Calculated properties

With MACE-MPA-0+D3(BJ) (machine-learned potential), we obtain for YScAlN3 (Imm2) a volume per atom of 11.4 Å³ per atom.

Calculations on TiSn2S4Se2 (P3m1) with LDA (remark: doubtful: it includes the strain energy of another functional's geometry) yield a formation enthalpy of -0.72 eV/atom.

Calculations on TiNbRu2 (Fm-3m) with optB88-vdW yield an average vF of 3.172 10⁵ m/s.

With PBEsol, we obtain for GeSi7 (R3) (+1.12% shear strain between [1-100] and [0001]) a DOS near EF (about ±0.2 eV) of 0.127 states/eV per atom, a total energy per atom referenced to zero strain of 0.439 meV/atom and a τ of 0.674 GPa.

Calculations on PdNi3Ge4 (Pm) (+1% uniaxial strain along [010]) with PBE yield a calculated bandgap energy of 0.00 eV.

Measurements on InP (P63mc) find a band gap of 1.42 eV (nanostructure, 300 K, photoluminescence). Calculations on WZ InP with r2SCAN+D4 yield a calculated lowest direct bandgap of 1.170 eV.

Calculations on Sr2TiMnO6 (P4/mmm) (+1.5% shear strain between [110] and [001]) with PBE (remark: not the ground state; doubtful) yield a DOS near EF (about ±0.2 eV) of 0.074 states/eV per atom and a spin polarization near the Fermi level of 95.16 %.

As measured, TiC (Fm-3m) has a volume of 10.13 Å³/atom (diffraction). With r2SCAN, we obtain for rock salt TiC (Fm-3m) a volume per atom of 10.2 Å³ per atom.

With PBEsol, we obtain for SrEuTi2O6 (Fm-3m) (at 12 GPa) a lattice parameter a of 7.630 angstrom, a crystallographic density Dx of 6.450 g/cc and a mean nearest-neighbour distance of 2.065 angstrom.

Calculations on Mg2GeSiO6 (Cc) (+3.6% uniaxial strain along [010]) with PBEsol yield a directional harmonic mean hole mass ⟨1/mh*⟩⁻¹ of 4.007 m₀.

Calculations on Pb2SnTiO6 (P4mm) with PBE yield an elastic tensor component C13 of 75.64 GPa, an elastic tensor component C33 of 64.01 GPa, an elastic tensor component C44 of 23.72 GPa, a νH of 0.320, a longitudinal wave velocity of the polycrystalline aggregate of 4.020 km s⁻¹ and a transverse sound velocity vt of the polycrystalline aggregate of 2.069 km s⁻¹.

With PBEsol, we obtain for La3ReO8 (Cmcm) (+1% uniaxial strain along [100]) a total energy per atom referenced to zero strain of 0.517 meV/atom and a uniaxial stress (tension positive) of 1.284 GPa.

Calculations on Ga4NPAs2 (I-4) (-1% biaxial strain in the (001) plane) with HSE06@PBE yield a calculated lowest direct bandgap of 1.305 eV.

When GaSb (F-43m) is measured, the highest zone-centre phonon is 226 cm⁻¹ (by Raman scattering, on a bulk sample). Calculations on GaSb (I4mm) (at 1.5 GPa) with rVV10 (remark: without LO-TO splitting) yield an ω_max(Γ) of 175 cm⁻¹.

With SevenNet-0+D3(BJ) (machine-learned potential), we obtain for Ga4Se3S (P3m1) a volume per atom of 23.9 Å³ per atom.

Calculations on Al5InGa2Sb2As6 (Pm) with PET-MAD-S 1.6 (machine-learned potential) (remark: without LO-TO splitting) yield an ω_max(Γ) of 364 cm⁻¹.

When unstrained TiO2 (anatase, I41/amd) is measured, the highest zone-centre phonon is 639 cm⁻¹ (powder, Raman). With LDA, we obtain for anatase (TiO2) (-1% biaxial strain in the (001) plane) (remark: without LO-TO splitting) an ω_max(Γ) of 669 cm⁻¹.

Calculations on Mo3NiC2 (P6_3/mmc) with PBE yield a net spin moment of 0.00 μB/atom.

Calculations on Au3CuSn4 (P2/m) (-3% uniaxial strain along [001]) with PET-OMat-S (machine-learned potential) yield a volume per atom of 22.6 Å³ per atom.

Calculations on Al3P2As (Imm2) with LDA (remark: doubtful) yield an electron band mass of 0.31 m₀.

With r2SCAN, we obtain for a sheet of TiSiTe (on the lattice of ZrSiTe) (remark: without LO-TO splitting) an ω_max(Γ) of 347 cm⁻¹.

Calculations on In4PAsSb2 (R3m) (-1% biaxial strain in the (0001) plane) with PET-MAD-S 1.6 (machine-learned potential) yield a volume per atom of 30.4 Å³ per atom.

With SevenNet-0 (machine-learned potential), we obtain for InGaSe2 (I222) a lowest q = 0 optical phonon frequency ν_opt (minus sign if imaginary) of -59.03 cm⁻¹.

Experimentally, EuPb3 (AuCu3 type, Pm-3m) has a formation enthalpy of -41.94 kcal/mol (298 K, DTA). With r2SCAN, we obtain for EuPb3 (P4/mmm) a formation enthalpy of -0.51 eV/atom.